First-principles data

β-beryllium oxide, +2% uniaxial strain along [110]
functional: DFT-r2SCAN
average volume per atom: 7.2 Å^3/atom
experiment: unstrained BeO (P42/mnm): volume 6.97 Å³/atom (diffraction)

trigonal SiRu2O6 in P-31m
functional: DFT-r2SCAN
calculated bandgap energy: 0.00 eV